{"formula": "Nb3TiC2Sn2", "sg": "No. 156", "xc": "DFT (r2SCAN)", "volume [Å³ per atom]": 15.7}
{"formula": "ordered Mg0.75Hg0.25S", "sg": "No. 215", "case": "-1.5% uniaxial deformation along [001]", "xc": "DFT (r2SCAN)", "density [g/cm³]": 3.576, "mean distance to the nearest neighbour [Å]": 2.461, "shortest distance from Mg to its first shell of neighbours [Å]": 2.445, "longest distance from Mg to its first shell of neighbours [Å]": 2.445, "mean transverse strain [%]": 0.628}
{"formula": "YVO4", "sg": "No. 13", "case": "keeping the InVO4 lattice", "xc": "DFT (r2SCAN)", "calculated band gap [eV]": 2.44, "measured": "unstrained YVO4 (I41/amd): band gap = 3.5 eV (host of activated phosphor)"}
{"formula": "TaNbCS2", "sg": "No. 12", "xc": "DFT (r2SCAN)", "calculated band gap [eV]": 0.00}
{"formula": "inverse perovskite Ti3InN", "case": "ε_biax = +2% in the (001) plane", "xc": "DFT (r2SCAN)", "remark": "without LO-TO splitting", "highest zone-center phonon frequency [cm⁻¹]": 631}
{"formula": "CuSnBi", "sg": "P63mc", "case": "at 2 GPa", "xc": "PET-MAD-S 1.6 (machine-learned potential)", "remark": "without LO-TO splitting", "highest zone-center phonon frequency [cm⁻¹]": 176}
{"formula": "Hg2OS", "sg": "No. 8", "xc": "DFT (r2SCAN)", "volume [Å³ per atom]": 20.6}
{"formula": "LiAuTe2", "sg": "No. 156", "xc": "DFT (r2SCAN)", "formation energy [eV per atom]": -0.23}
{"formula": "Cs2AuCl", "sg": "Cmcm", "xc": "DFT (LDA)", "volume [Å³ per atom]": 36.6}
{"formula": "NbCuAl", "sg": "P63/mmc", "xc": "DFT-PBEsol", "elastic constant C33 [GPa]": 261.8, "elastic constant C44 [GPa]": 108.5, "Drude plasma energy (mean over directions) [eV]": 3.057, "Drude plasma energy (in the basal plane) [eV]": 1.960, "Drude plasma energy (along c) [eV]": 4.511, "resistivity times mean free path, ρλ (mean over directions) [10⁻¹⁶ Ω m²]": 20.37}
{"formula": "CrRh", "sg": "No. 123", "xc": "r2SCAN+rVV10", "volume [Å³ per atom]": 12.5}
{"formula": "Rb2NbSeCl5", "sg": "I4mm", "case": "at 6 GPa", "xc": "PBEsol+DMFT", "largest lasting moment of a d shell in the paramagnet [μB]": 0.074, "largest instantaneous moment of a d shell [μB]": 1.573}
{"formula": "Mg2TiGa", "sg": "No. 123", "xc": "AM05", "volume [Å³ per atom]": 17.6}
{"formula": "BaAu3Si", "sg": "No. 160", "xc": "BEEF-vdW", "volume [Å³ per atom]": 24.4}
{"formula": "Ca2InSbO6", "sg": "C2/m", "xc": "DFT-PBEsol", "mean electronic relative permittivity": 4.328, "long-wavelength refractive index (mean over directions)": 2.080}
{"formula": "w-BN", "case": "-2.4% uniaxial deformation along [11-20]", "xc": "TASK", "calculated smallest direct gap [eV]": 9.515, "measured": "BN (hexagonal (h-BN), P63/mmc): smallest direct gap = 6.4 eV (film, 300 K, photocurrent spectroscopy)"}